Simulation summary

At the PET-OMAD-S (machine-learned potential) level, Cu2 Ge3 (P63/mmc) shows an atomic volume of 15.9 Å³/atom.

According to rMS-RPBEl, Cr1 F6 Ga1 In1 (C2) (remark: doubtful: it includes the strain energy of another functional's geometry) has an E_f of -2.14 eV/atom.

At the r2SCAN level, B6NP5 (Pmm2) shows a strong-absorption onset (α = 10 μm⁻¹) of 3.763 eV, a reflectivity R(λ = 589 nm) of 26.34 %, a RI at 589 nm of 3.108, an optical extinction coefficient at a wavelength of 589 nm of 0.028, a RI at 193 nm of 4.175 and an optical extinction coefficient at a wavelength of 193 nm of 2.865.

At the HSE06 level, α-B (R-3m) shows an atomic volume of 7.2 Å³/atom. In experiments on it, the volume is 7.32 Å³/atom (diffraction).

According to vdW-DF3-opt1, La5Y3Sb8 (R-3m) has an atomic volume of 32.0 Å³/atom.

At the r2SCAN+D3(BJ) level, Se1 Sn2 Ta1 Te7 V1 (Pm) (at 4 GPa) shows an atomic volume of 26.1 Å³/atom.

According to vdW-DF2, Mn1 Pb4 Rh2 (P4/mmm) (remark: not the ground state) has a density of states within about 0.4 eV of the Fermi energy of 0.717 states/eV per atom and a largest atomic spin magnetic moment of 3.898 μ_B.

According to r2SCAN, GeSb2Te4 (R-3m) has an atomic volume of 29.9 Å³/atom.

According to MGGAC, In4GeS3 (I4/mmm) (at 2 GPa) has a calculated E_gap of 0.00 eV.

At the HSE06 level, ordered Fr4Zr0.5Ti0.5Te4 (Amm2) shows an atomic volume of 53.3 Å³/atom.

At the r2SCAN level, Ba1 O8 Sb2 Sn1 (C2/m) shows a m_e* of 0.41 m₀.

At the HSE03 level, CsCoCl3 (P63/mmc) (+2.25% biaxial strain in the (0001) plane, other dimensions held) shows a calculated E_gap of 2.95 eV.

According to PET-OMat-S (machine-learned potential), Fe3In2Si4 (Cmcm) (remark: without LO-TO splitting) has a highest Γ-point phonon frequency of 422 cm-1.

At the MACE-MPA-0 (machine-learned potential) level, Nb2 Se1 (C2/m) shows an E_f of -0.54 eV/atom.

According to HSEsol, Eu1 Ge2 Mg2 (I4/mmm) has a density of states within about 0.2 eV of the Fermi energy of 0.285 states/eV per atom, a spin polarisation of the electronic states near the Fermi level of 30.38 % and a largest atomic spin magnetic moment of 6.727 μ_B.

According to MACE-MPA-0 (machine-learned potential), La1 Pd2 Rh1 Si3 Y2 (Amm2) has an E_f of -0.89 eV/atom.